First-principles data

[PET-OMat-S (machine-learned potential)] GaPu₃ (space group #99): elastic constant C44 = 49.84 GPa, highest zone-centre vibration of the computed cell = 173.3 cm⁻¹, Poisson's ratio (Hill average) = 0.222, longitudinal speed of sound in a polycrystal = 2.479 km/s, transverse speed of sound in a polycrystal = 1.482 km/s, elastic Debye temperature = 177.1 K
[MACE-MPA-0 (machine-learned potential)] P₃Rh₄Sr (space group #123): elastic constant C44 = 17.62 GPa, Poisson's ratio (Hill average) = 0.312, longitudinal speed of sound in a polycrystal = 4.403 km/s, transverse speed of sound in a polycrystal = 2.303 km/s, elastic Debye temperature = 298.4 K
[PET-OMat-S (machine-learned potential)] Co2Pd2Pt (space group I4mm): elastic constant C44 = 92.40 GPa, Poisson's ratio (Hill average) = 0.323, longitudinal speed of sound in a polycrystal = 4.714 km/s, transverse speed of sound in a polycrystal = 2.409 km/s, elastic Debye temperature = 336.0 K
[PET-MAD-S 1.6 (machine-learned potential)] Li₂MgS₄Si (space group #121): elastic constant C44 = 24.27 GPa, Poisson's ratio (Hill average) = 0.308, longitudinal speed of sound in a polycrystal = 6.013 km/s, transverse speed of sound in a polycrystal = 3.166 km/s, elastic Debye temperature = 388.4 K
[SevenNet-0 (machine-learned potential)] La2Pd4Al3Si (space group P-4m2): elastic constant C44 = 14.01 GPa, Poisson's ratio (Hill average) = 0.427, longitudinal speed of sound in a polycrystal = 4.128 km/s, transverse speed of sound in a polycrystal = 1.474 km/s, elastic Debye temperature = 184.6 K
[PET-OMAD-S (machine-learned potential)] Pd2AuAl (space group P4/mmm): elastic constant C44 = 72.50 GPa, Poisson's ratio (Hill average) = 0.373, longitudinal speed of sound in a polycrystal = 4.335 km/s, transverse speed of sound in a polycrystal = 1.950 km/s, elastic Debye temperature = 266.8 K
[EAM (force field)] Co₂Fe₃Pt (space group #164): elastic constant C44 = 69.07 GPa, Poisson's ratio (Hill average) = 0.343, longitudinal speed of sound in a polycrystal = 5.382 km/s, transverse speed of sound in a polycrystal = 2.633 km/s, elastic Debye temperature = 390.4 K
[PBEsol] L21 NbNi₂Sn: elastic constant C44 = 82.33 GPa, Poisson's ratio (Hill average) = 0.397, longitudinal speed of sound in a polycrystal = 5.108 km/s, transverse speed of sound in a polycrystal = 2.113 km/s, elastic Debye temperature = 293.2 K [experiment: Debye temperature = 208 K (calorimetric, low-temperature specific heat)]
[PET-OMat-S (machine-learned potential)] HfPt2Ni (space group I4/mmm): elastic constant C44 = 104.9 GPa, Poisson's ratio (Hill average) = 0.319, longitudinal speed of sound in a polycrystal = 4.384 km/s, transverse speed of sound in a polycrystal = 2.260 km/s, elastic Debye temperature = 302.8 K
[MACE-MPA-0 (machine-learned potential)] CuOY₃ (space group #127): elastic constant C44 = 47.06 GPa, Poisson's ratio (Hill average) = 0.255, longitudinal speed of sound in a polycrystal = 4.899 km/s, transverse speed of sound in a polycrystal = 2.808 km/s, elastic Debye temperature = 340.3 K
[PET-OMat-S (machine-learned potential)] AlLaO₆W (space group #149): elastic constant C44 = 47.59 GPa, Poisson's ratio (Hill average) = 0.326, longitudinal speed of sound in a polycrystal = 5.833 km/s, transverse speed of sound in a polycrystal = 2.961 km/s, elastic Debye temperature = 418.1 K
[PET-OMAD-S (machine-learned potential)] ordered AlSb₀.₈As₀.₂ (space group #166): elastic constant C44 = 43.34 GPa, Poisson's ratio (Hill average) = 0.317, longitudinal speed of sound in a polycrystal = 4.404 km/s, transverse speed of sound in a polycrystal = 2.280 km/s, elastic Debye temperature = 271.5 K
[PET-OMat-S (machine-learned potential)] Ta5W4Co (space group P4/mmm): elastic constant C44 = 57.94 GPa, Poisson's ratio (Hill average) = 0.366, longitudinal speed of sound in a polycrystal = 4.328 km/s, transverse speed of sound in a polycrystal = 1.988 km/s, elastic Debye temperature = 261.5 K
[LDA] PbPtZr (space group #216): elastic constant C44 = 66.08 GPa, Poisson's ratio (Hill average) = 0.317, longitudinal speed of sound in a polycrystal = 4.211 km/s, transverse speed of sound in a polycrystal = 2.179 km/s, elastic Debye temperature = 261.4 K
[SevenNet-l3i5 (machine-learned potential)] MnFeAl (space group I4mm) (remark: doubtful: it relaxed to a cell whose proportions differ from the given one's by over 8%): elastic constant C44 = 113.1 GPa, Poisson's ratio (Hill average) = 0.257, longitudinal speed of sound in a polycrystal = 5.745 km/s, transverse speed of sound in a polycrystal = 3.286 km/s, elastic Debye temperature = 473.1 K
[MACE-MPA-0 (machine-learned potential)] ordered Sn₀.₁Ge₀.₃Si₀.₆ (space group #160): elastic constant C44 = 32.96 GPa, Poisson's ratio (Hill average) = 0.280, Vickers hardness (empirical estimate) = 5.773 GPa, longitudinal speed of sound in a polycrystal = 5.808 km/s, transverse speed of sound in a polycrystal = 3.212 km/s, elastic Debye temperature = 376.7 K
[r²SCAN] Al₂As₅In₄Sb (space group #156): elastic constant C44 = 24.99 GPa, Poisson's ratio (Hill average) = 0.283, Vickers hardness (empirical estimate) = 4.479 GPa, longitudinal speed of sound in a polycrystal = 4.403 km/s, transverse speed of sound in a polycrystal = 2.421 km/s, elastic Debye temperature = 265.8 K
[PBEsol] NbMo4Co (space group F-43m) (remark: not the ground state): elastic constant C44 = 77.78 GPa, largest spin moment on one atom = 1.610 μB, Poisson's ratio (Hill average) = 0.376, longitudinal speed of sound in a polycrystal = 5.518 km/s, transverse speed of sound in a polycrystal = 2.463 km/s, elastic Debye temperature = 329.2 K
[MACE-MPA-0 (machine-learned potential)] Ni10CuPd (space group P-6m2): elastic constant C44 = 61.98 GPa, Poisson's ratio (Hill average) = 0.321, longitudinal speed of sound in a polycrystal = 5.629 km/s, transverse speed of sound in a polycrystal = 2.887 km/s, elastic Debye temperature = 426.9 K
[PET-OMat-S (machine-learned potential)] PtCo4Al5 (space group P4/m): elastic constant C44 = 122.5 GPa, Poisson's ratio (Hill average) = 0.344, longitudinal speed of sound in a polycrystal = 5.705 km/s, transverse speed of sound in a polycrystal = 2.783 km/s, elastic Debye temperature = 403.5 K
[HSE06] Nb2AuAl3 (space group R-3m), on the lattice of Nb2NiAl3: elastic constant C44 = 150.5 GPa, Poisson's ratio (Hill average) = 0.239, longitudinal speed of sound in a polycrystal = 7.007 km/s, transverse speed of sound in a polycrystal = 4.105 km/s, elastic Debye temperature = 552.7 K
[MACE-MPA-0 (machine-learned potential)] GdGePd (space group #189): elastic constant C44 = 38.86 GPa, Poisson's ratio (Hill average) = 0.347, longitudinal speed of sound in a polycrystal = 3.744 km/s, transverse speed of sound in a polycrystal = 1.811 km/s, elastic Debye temperature = 221.7 K
[MACE-MPA-0 (machine-learned potential)] Al₄Ge₂La₂Rh (space group #139): elastic constant C44 = 45.60 GPa, Poisson's ratio (Hill average) = 0.255, longitudinal speed of sound in a polycrystal = 5.307 km/s, transverse speed of sound in a polycrystal = 3.046 km/s, elastic Debye temperature = 364.0 K
[PET-OMat-S (machine-learned potential)] Ga₂Lu₃NiZn₃ (space group #189): elastic constant C44 = 64.00 GPa, Poisson's ratio (Hill average) = 0.262, longitudinal speed of sound in a polycrystal = 3.908 km/s, transverse speed of sound in a polycrystal = 2.219 km/s, elastic Debye temperature = 278.3 K